First-principles data

Crystal; Symmetry; System; Method; Result; measured
Hf2ZrSiO8; Cmm2, orthorhombic; at the lattice parameters of Hf2TiSiO8; r2SCAN; "mean distance to the nearest neighbour 1.883 Å; mean distance from the Zr site to its 6 nearest neighbours 2.055 Å"; -
Sr2Y2CuAgO8; Amm2; -; PBEsol; density of states within about 0.4 eV of the Fermi level 0.230 states/eV per atom; -
TaCo; P4/nmm, tetragonal; -; PET-OMat-S (machine-learned potential); volume 14.4 Å³ per atom; -
Ca6Cd2N; Fm-3m, cubic; -; BEEF-vdW; volume 29.6 Å³ per atom; -
Zn3In2Se6; R3, rhombohedral; +2.25% [11-20] uniaxial strain; HSE12; calculated band gap 2.18 eV; -
La6IrO12; R-3, rhombohedral; -; LDA; largest spin moment on one atom 1.117 μB; -
ordered Hf0.5Zr0.5Si; P4/mmm, tetragonal; +3% [100] uniaxial strain; SCAN; calculated band gap 0.00 eV; -
Hf2Zr2CN3; P3m1, trigonal; -; optB88-vdW; density of states within about 0.2 eV of the Fermi level 0.260 states/eV per atom; -
W3Co3Pt2; Pmm2, orthorhombic; -; PBEsol; volume 13.8 Å³ per atom; -
Cs2AgRhF6; Fm-3m, cubic; -; LAK; formation energy -2.49 eV per atom; -
IrCu3; C2/m, monoclinic; +2% (001) biaxial strain; PBEsol; "density of states within about 0.2 eV of the Fermi level 0.670 states/eV per atom; mean Fermi velocity 3.769 10⁵ m/s; energy relative to the unstrained cell 5.619 meV/atom; mean in-plane stress, positive in tension 3.382 GPa"; -
FePtNi4; C2/m; +3.6% shear strain between [001] and [010]; r2SCAN; "density of states within about 0.2 eV of the Fermi level 0.642 states/eV per atom; spin polarisation near the Fermi level -55.91 %; largest spin moment on one atom 3.146 μB"; -
ordered Ba0.5Sr0.5SeO4; P-3m1, trigonal; -; PBEsol; electron effective mass 0.54 electron masses; -
Ti6PdSe2; P-62m, hexagonal; -; PET-OMat-S (machine-learned potential); formation energy -0.60 eV per atom; -
ordered K0.5Na0.5NbO3; Amm2, orthorhombic; -; PBEsol; "shear modulus (Hill average) 59.38 GPa; Young's modulus (Hill average) 157.0 GPa; Poisson's ratio (Hill average) 0.322; longitudinal speed of sound in a polycrystal 7.064 km/s; transverse speed of sound in a polycrystal 3.617 km/s"; "K0.5Na0.5NbO3 (alloy, Amm2): Young's modulus = 102 GPa (298 K, poled ceramic, constant field); K0.5Na0.5NbO3 (alloy, Amm2): shear modulus = 45.47 GPa (98% dense, resonant ultrasound spectroscopy)"
ordered LaCo2In0.5Ga1.5; P-4m2, tetragonal; +0.5% [001] uniaxial strain; TASK; calculated band gap 0.00 eV; -